{"compound": "CoPt2Ni", "space_group": "Pmmm", "method": "PBEsol", "mean atomic volume [Å³/atom]": 13}
{"compound": "KLaZr2O6", "space_group": "I-42m", "method": "MS2", "mean atomic volume [Å³/atom]": 14}
{"compound": "TaSe2 (tantalum diselenide)", "space_group": "P6_3/mmc", "method": "PBE+D3(BJ)", "mean atomic volume [Å³/atom]": 21, "lab value": "volume 21.58 Å³/atom (diffraction)"}
{"compound": "Fe4SbAs3S4", "space_group": "P1", "method": "PBEsol", "mean atomic volume [Å³/atom]": 14}
{"compound": "BiSbTe3", "space_group": "C2/m", "method": "PBE+D3", "mean atomic volume [Å³/atom]": 34}
{"compound": "ZrV2H4 (zirconium vanadium hydride)", "space_group": "I4_1/a", "method": "PBE", "mean atomic volume [Å³/atom]": 8}
{"compound": "ordered Li2Se0.75S0.25", "space_group": "Pm-3m", "method": "WC", "mean atomic volume [Å³/atom]": 17}
{"compound": "intermetallic CoPdNi2", "space_group": "C2/m", "method": "MACE-MPA-0 (machine-learned potential)", "mean atomic volume [Å³/atom]": 12}
{"compound": "Be3ZnSTe3", "space_group": "R3m", "method": "PBE", "mean atomic volume [Å³/atom]": 22}
{"compound": "ordered Ta0.5Nb0.5N", "space_group": "Imm2", "method": "MACE-MPA-0 (machine-learned potential)", "mean atomic volume [Å³/atom]": 11}
{"compound": "TaAsP", "space_group": "P2/m", "method": "SevenNet-l3i5 (machine-learned potential)", "mean atomic volume [Å³/atom]": 17}
{"compound": "Ti2TaVGe4Si4", "space_group": "C222", "method": "PET-OMat-S (machine-learned potential)", "mean atomic volume [Å³/atom]": 15}
{"compound": "intermetallic AgAl3", "space_group": "C2/m", "method": "PBE+D3(BJ)", "mean atomic volume [Å³/atom]": 16}
{"compound": "Sn2Ge2Te3Se", "space_group": "Pm", "method": "LDA", "mean atomic volume [Å³/atom]": 27}
{"compound": "HfZrGe2O8", "space_group": "I-4", "method": "MACE-MPA-0+D3(BJ) (machine-learned potential)", "mean atomic volume [Å³/atom]": 11}
{"compound": "Ba2SrHf2TiO9", "space_group": "Cmmm", "method": "PBEsol+U", "mean atomic volume [Å³/atom]": 14}
{"compound": "TiAs", "space_group": "P63/mmc", "method": "SevenNet-0 (machine-learned potential)", "mean atomic volume [Å³/atom]": 17}
{"compound": "IrCoGeSi", "space_group": "P2_1", "method": "r²SCAN", "mean atomic volume [Å³/atom]": 13}
{"compound": "TaCoMo", "space_group": "P3m1", "method": "PBE", "mean atomic volume [Å³/atom]": 15}
{"compound": "B20 rhodium silicide", "method": "CHGNet 0.3.0+D3(BJ) (machine-learned potential)", "mean atomic volume [Å³/atom]": 13, "lab value": "RhSi (P21/c): volume 13.04 Å³/atom (diffraction)"}
{"compound": "ZrTi3Co4Sb4", "space_group": "P-43m", "method": "PBEsol", "mean atomic volume [Å³/atom]": 17}
{"compound": "Pd3PAs", "space_group": "Pmm2", "method": "PBEsol", "mean atomic volume [Å³/atom]": 18}
{"compound": "Na2Li2TaNb3O12", "space_group": "R3", "method": "MACE-MPA-0 (machine-learned potential)", "mean atomic volume [Å³/atom]": 12}
{"compound": "MgZnSSe", "space_group": "P3m1", "method": "r²SCAN", "mean atomic volume [Å³/atom]": 23}